We ran r2SCAN+D3(BJ)-ATM on α-CdP2 and found that its average high-frequency dielectric constant is 8.759 and its directionally averaged long-wavelength refractive index is 2.959. As measured, CdP2 (P43212) has a refractive index of 3.422 (single crystal, at 632.8 nm, in the basal plane, 293 K). As measured, CdP2 (tetragonal) has an electronic permittivity of 8.1 (single crystal, in the basal plane, 300 K, infrared reflectivity oscillator fit).